Computed values

Within DFT (r2SCAN), orthorhombic Na3PO4 (Pmn2_1) is found to have an electronic contribution to the dielectric constant of 2.17, a frequency of the softest optical mode at the Brillouin-zone center of 80 cm^-1 and a highest Γ-point phonon frequency including LO–TO splitting of 1094 cm^-1.
Within DFT (r2SCAN), Ga3SbO7 (R3c) is found to have a magnetic moment of 0.0 μB/atom.
Within r2SCAN+rVV10 with independent particles and HSE06's gap, hexagonal AcCl3 (P6_3/m) (gap: HSE06, wavelength: 589, thickness: 500) is found to have an ε∞ (IPA) of 3.36.
Within DFT (r2SCAN), rhombohedral In3AsSe3 (R3m) is found to have a me* of 0.10 m0.
Within DFT (PBEsol), tetragonal RaTiN2 (P4/nmm) (temperature: 300) is found to have a maximum directional κ_lat at room temperature from the phonon BTE with PBEsol force constants of 8.67 W/(m K), a smallest eigenvalue of κ_lat (PBEsol, phonon BTE, T = 300 K) of 4.24 W/(m K), a lattice thermal conductivity anisotropy κ_max/κ_min at room temperature (PBEsol, BTE) of 2.05, an average κL at room temperature without isotope scattering (PBEsol, phonon BTE) of 7.22 W/(m K), an average phonon linewidth-to-frequency ratio at room temperature from the Boltzmann transport equation with PBEsol of 2.1 % and a relative contribution of phonon coherences to the lattice thermal conductivity at room temperature (BTE, PBEsol) of 2 %.
triclinic CdAlCl4 (P-1) was studied in r2SCAN+rVV10, where its crystal density equals 2.92 g/cm^3, its decomposition energy ΔEd (compound minus competing phases) equals 12 meV per atom and its cohesive energy Ec equals 3.30 eV per atom.
Within DFT (r2SCAN), trigonal TiTeSe (P-3m1) is found to have a magnetic moment of 0.0 μB/atom.
Li2MnF5 (C2/c) was studied in r2SCAN+U, where its largest atomic magnetic moment equals 3.29 μ_B, its saturation magnetization equals 0.00 T and its energy change from FM to the most stable non-FM ordering equals -9 meV per magnetic atom.
Within a learned potential, harmonic, on a structure that the potential relaxed and DFT didn't, monoclinic V2O5 (C2/c) is found to have a lowest zone-center optical phonon frequency (MLIP, imaginary shown as negative) of -193 cm^-1, an ω_max(Γ) (MLIP, no LO-TO splitting) of 950 cm^-1, a lowest phonon frequency at cell-doubling wavevectors from a machine-learning potential (negative if imaginary) of -122 cm^-1, a most negative phonon frequency (MLIP, 0 if no imaginary modes) of -193 cm^-1 and a highest phonon wavenumber calculated with a machine-learning force field of 981 cm^-1. Experimentally, V2O5 (layered V2O5 (PDF 41-1426), Pmmn) has a highest zone-centre phonon of 996 cm⁻¹ (powder, operando Raman spectroscopy).
Within DFT (r2SCAN), orthorhombic GeSbAs (Pnma) is found to have a crystal density of 5.59 g/cm^3, a decomposition energy ΔEd (compound minus competing phases) of 45 meV per atom and a cohesive energy Ec of 3.09 eV per atom.
monoclinic TaO2(OCN) (P2_1) was studied in r2SCAN+rVV10 (remark: without LO-TO splitting), where its highest-frequency Γ mode without LO–TO splitting equals 2352 cm^-1.
rock-salt YAs was studied in DFT (PBEsol), where its electron-phonon resistivity at 300 K equals 21 micro-ohm cm.
Within DFT (PBEsol), SrNiH3 (Pm-3m) is found to have a smallest principal value of the phonon-limited resistivity tensor at room temperature of 5.17 micro-ohm cm, a resistivity anisotropy ρ_max/ρ_min of 1.00, a line resistivity at 8 nm linewidth and 300 K (square cross-section) of 8.7 micro-ohm cm and a weight resistivity due to phonon scattering (T = 300 K) of 26.3 μΩ cm g/cm³.
hexagonal AgBiCdF6 (P-6) was studied in hybrid DFT (HSE06), where its theoretical smallest direct gap equals 5.17 eV.
Y2CdS4 thiospinel was studied in DFT (r2SCAN), where its me* equals 0.28 m0.
Within anisotropic Eliashberg theory in PBEsol, with spin-orbit coupling, cubic LiPdTl2 (Fm-3m) is found to have a superconducting transition temperature from anisotropic Eliashberg theory including spin-orbit coupling of 1.2 K.